Simulation summary

Calculations on B1 FK with PBE (remark: without LO-TO splitting) yield a highest optical phonon frequency at Γ of 167 cm⁻¹. In the lab, it shows a highest zone-centre phonon of 185.8 cm⁻¹.
Calculations on AlRuTi2 (P3m1) with PBEsol yield an orientation-averaged ρλ product of 11.80 10⁻¹⁶ Ω m², a ρλ figure of merit for basal-plane transport of 9.329 10⁻¹⁶ Ω m², a ρ_0λ along c of 25.16 10⁻¹⁶ Ω m², a ν_VRH of 0.328, a polycrystalline P-wave velocity of 5.972 km s⁻¹ and a polycrystalline transverse sound velocity of 3.021 km s⁻¹.
With r²SCAN, we obtain for CHfNTi (P3m1) (at the lattice parameters of HfMoCN) a mean nearest-neighbor separation of 2.217 angstrom and an avg. NN distance at the Ti site (6 neighbors) of 2.204 angstrom.
Calculations on Li8OSe3 (Pm-3m) with PET-OMAD-S+D3(BJ) (machine-learned potential) yield a Voigt–Reuss–Hill shear modulus of 30.32 GPa, a Young's modulus (Voigt–Reuss–Hill average) of 75.10 GPa, a highest Γ-point phonon frequency of the simulation cell of 566.9 cm⁻¹ and a ν_VRH of 0.238.
Calculations on zinc-blende AsGa (F-43m) with Tersoff (force field) yield a V/N of 22.6 Å3/atom. When it is measured, the volume is 22.59 Å³/atom (diffraction).
Calculations on zinc-blende InP (F-43m) (+2% uniaxial strain along [111]) with PET-OMat-S+D3(BJ) (machine-learned potential) yield a V/N of 25.8 Å3/atom. When unstrained InP (F-43m) is measured, the volume is 25.03 Å³/atom (diffraction).
Calculations on Mo (Im-3m) (+0.8% biaxial strain in the (001) plane) with PBEsol yield a ρλ figure of merit for basal-plane transport of 6.017 10⁻¹⁶ Ω m², a ρ_0λ along c of 5.853 10⁻¹⁶ Ω m², an energy difference ΔE with respect to the unstrained lattice of 3.576 meV/atom and an average in-plane stress (σ_xx + σ_yy)/2 (tensile > 0) of 4.406 GPa.
With PBEsol, we obtain for NaTl-type LiZn (Fd-3m) (+1.8% shear, axes [001] and [110]) a resistivity ρ at 300 K of 7.4 μΩ cm.
Calculations on zinc-blende GaP (F-43m) (-0.75% biaxial strain in the (001) plane) with GW (G0W0 from PBE) yield a calculated E_g (direct) of 2.837 eV. Measurements on unstrained GaP (F-43m) find a smallest direct gap of 2.9 eV (300 K).
Calculations on AlB2-type NbB2 (P6/mmm) with PBEsol yield a V/N of 9.1 Å3/atom.
Calculations on ScCo2Si2 (I4/mmm) with vdW-DF yield a density of states within about 0.4 eV of the Fermi energy of 0.635 states/eV per atom.
Calculations on ordered In0.5Ga0.5N (R3m) (uniaxial [0001] strain of -0.5%) with PBEsol yield a bulk elastic modulus of 157 GPa.